First-principles data

1. tetragonal cobalt distannide in I4/mcm, no. 140: r2SCAN+rVV10 net spin moment 0.00 μ_B/atom
2. monoclinic ZnCa2O3 in C2/c, no. 15: DFT (r2SCAN) net spin moment 0.00 μ_B/atom
3. tetragonal SnCd8Be7Si16As32 in I-4, no. 82: hybrid DFT (HSE06) net spin moment 0.00 μ_B/atom
4. tetragonal CdHg4Se5 in I-4m2, no. 119: r2SCAN+rVV10 net spin moment 0.00 μ_B/atom
5. Y11PtF36 in P1: DFT (r2SCAN) net spin moment 0.00 μ_B/atom
6. rhombohedral silver chromium diselenide in R3m, no. 160: DFT (r2SCAN) net spin moment 0.00 μ_B/atom [measured: saturation moment per atom 0.7 μB (hexagonal delafossite-type, polar R3m, single crystal, in a saturating field, pulsed-field magnetization)]
7. purple plague (AuAl2): DFT (r2SCAN) net spin moment 0.00 μ_B/atom
8. orthorhombic CuCa26F54 in Immm, no. 71: DFT (r2SCAN) (remark: the magnetic order is undecided) net spin moment 0.01 μ_B/atom
9. orthorhombic GaCsP in Immm, no. 71: HSEsol net spin moment 0.00 μ_B/atom
10. tetragonal Ga2CuTi in P4/mmm, no. 123: DFT (r2SCAN) net spin moment 0.00 μ_B/atom
11. tetragonal Zn8Mn in I4/mmm, no. 139: DFT (r2SCAN) net spin moment 0.00 μ_B/atom
12. monoclinic K2Sb4O11 in C2/m, no. 12: DFT (r2SCAN) net spin moment 0.00 μ_B/atom
13. Hf2Rh5Sn in Pbam: DFT (r2SCAN) net spin moment 0.00 μ_B/atom
14. cubic AlMoFe2 in Fm-3m, no. 225: DFT (r2SCAN) net spin moment 0.00 μ_B/atom
15. tetragonal cesium tetratellurite in I-42d, no. 122: DFT (r2SCAN) net spin moment 0.00 μ_B/atom
16. Sc5Ga2Sb in I4/mcm: DFT (r2SCAN) net spin moment 0.26 μ_B/atom
17. tetragonal Cu8AuB7C32N32 in P-42m, no. 111: DFT (r2SCAN) net spin moment 0.00 μ_B/atom
18. orthorhombic V2MnO5 in Cmcm, no. 63: r2SCANh net spin moment 0.00 μ_B/atom
19. cubic CoFe64Si63 in Pm-3m, no. 221: DFT (r2SCAN) (remark: the magnetic order is undecided) net spin moment 0.02 μ_B/atom
20. orthorhombic Al4CdSb4S in Imm2, no. 44: DFT (r2SCAN) net spin moment 0.00 μ_B/atom
21. orthorhombic Sn2Ca2BaO7 in Cmc21, no. 36: DFT (r2SCAN) net spin moment 0.00 μ_B/atom
22. huntite (CaMg3C4O12): DFT (r2SCAN) net spin moment 0.00 μ_B/atom
23. tetragonal Sc3SiTe2 in I4/mmm, no. 139: DFT (r2SCAN) net spin moment 0.00 μ_B/atom
24. orthorhombic PtAgSbS2 in Cmc21, no. 36: DFT (r2SCAN) net spin moment 0.00 μ_B/atom